DFT results

r2SCAN+rVV10 gives orthorhombic Ni<sub>5</sub>Zn<sub>3</sub>GaAs in Amm2 (spin-restricted) a ΔH<sub>f</sub> of -0.21 eV/atom.
DFT-r2SCAN predicts that a (110)-oriented cubic ScHfOs<sub>2</sub> surface in Fm-3m has an E<sub>surf</sub> of 2.60 J m⁻².
r2SCAN+rVV10 gives NaGeO(OH)3 in R-3 a magnetic moment of 0.00 μB/atom.
DFT-r2SCAN gives trigonal tantalum hemicarbide in P-3m1 a volumetric mass density of 14.91 g/cc, a decomposition energy (negative if stable) of 87 meV atom⁻¹, a cohesive energy of 8.45 eV/atom and an electronic DOS g(E<sub>F</sub>) of 0.31 per eV per atom. As measured, Ta2C (hexagonal L'3 type, P63/mmc) has a density of 15.017 g/cm³ (calculated from lattice constants). As measured, Ta2C (hexagonal) has a cohesive energy of 8.58 eV per atom (atomization energy from thermochemical data at 298 K).
DFT-r2SCAN predicts that a (100)-oriented sulvanite Cu<sub>3</sub>VS<sub>4</sub> surface in P-43m has an E<sub>vac</sub> − E<sub>VBM</sub> of 4.55 eV.
DFT-r2SCAN predicts that TaMo2Te5I in Pmmn has a ΔH<sub>f</sub> of -0.33 eV/atom.
r2SCAN+rVV10 predicts that orthorhombic bismuth indate in Pnma has a G of 62 GPa and a modulus of elasticity of 164 GPa.
r2SCAN+rVV10 predicts that a neutral In vacancy in cubic HgCdIn<sub>4</sub>Se<sub>8</sub> in F-43m (In-rich) has a ΔE<sub>f</sub> of 4.14 eV.
r2SCAN+rVV10 predicts that Ba2Zn3Ga5 in P-4m2 has a theoretical E<sub>g</sub> of 0.00 eV.
DFT-HSE06 predicts that monoclinic GdAg<sub>7</sub>V<sub>8</sub>F<sub>48</sub> in C2/m has a theoretical E<sub>g</sub> of 0.40 eV.
r2SCAN+U predicts that Li4Fe3CrO8 in Pmma has a G of 85 GPa and a modulus of elasticity of 212 GPa.
DFT-r2SCAN gives monoclinic HfNbS<sub>3</sub> in C2/m a max. atomic moment of 1.00 Bohr magnetons, a μ<sub>0M</sub> of 0.00 T, a spin polarization ratio at the Fermi energy (absolute value) of 19 % and an E(lowest non-FM order) − E(FM) of -87 meV per magnetic atom.
DFT-r2SCAN gives Zn3Ga6AlGe3N13 in P63 a G of 107 GPa and a modulus of elasticity of 270 GPa.
DFT-r2SCAN predicts that ScHfSb in I4/mmm has a magnetic moment of 0.00 μB/atom.
DFT-r2SCAN gives a (110)-oriented cubic Ti<sub>2</sub>WAl surface in Fm-3m an E<sub>surf</sub> of 2.37 J m⁻².
r2SCAN+U predicts that rhombohedral barium nickel vanadate in R-3 has a volume per atom of 12.7 Å3/atom. Measurements on it find a volume of 12.58 Å³/atom (diffraction).